Task: estimate the WC result for AgAl (space group No. 187).
Answer: density of electronic states g(E) within roughly 0.2 eV on either side of the Fermi level 0.233 states/eV per atom and ⟨vF⟩ 9.844 10⁵ m/s

Task: estimate the r2SCAN result for HfTa2NbC4 (space group Pmm2).
Answer: density of electronic states g(E) within roughly 0.2 eV on either side of the Fermi level 0.307 states/eV per atom

Task: estimate the PBEsol result for AuLiSnZn (space group No. 216) (pressure: 6 GPa).
Answer: density of electronic states g(E) within roughly 0.2 eV on either side of the Fermi level 0.213 states/eV per atom and ⟨vF⟩ 10.81 10⁵ m/s

Task: estimate the PBE result for W5Co3Pt2 (space group P4/mmm).
Answer: density of electronic states g(E) within roughly 0.2 eV on either side of the Fermi level 0.673 states/eV per atom

Task: estimate the AM05 result for BiCuS2 (space group No. 160).
Answer: density of electronic states g(E) within roughly 0.2 eV on either side of the Fermi level 0.448 states/eV per atom

Task: estimate the PW91 result for Mn3Pt (space group No. 221) (lattice fixed to that of PtNi3).
Answer: density of electronic states g(E) within roughly 0.2 eV on either side of the Fermi level 1.145 states/eV per atom, degree of spin polarisation around EF 13.97 % and max. atomic spin moment ms 0.857 μ_B
As measured, Mn3Pt (Pm-3m) has an ordered moment of 3 μB (for Mn, give or take 0.3, at 77 K, by neutron diffraction, on a powder).

Task: estimate the r2SCAN result for Pt2Sr (space group No. 227) (lattice fixed to that of BaPt2).
Answer: density of electronic states g(E) within roughly 0.2 eV on either side of the Fermi level 0.625 states/eV per atom, polycrystalline shear modulus in the Voigt-Reuss-Hill approximation 39.43 GPa, VRH-averaged elastic modulus E 103.0 GPa, elastic constant C11 132.3 GPa, elastic constant C12 66.28 GPa and elastic constant C44 44.42 GPa

Task: estimate the rev-vdW-DF2 result for MoSi4Ti2Zr (space group No. 25).
Answer: density of electronic states g(E) within roughly 0.2 eV on either side of the Fermi level 0.590 states/eV per atom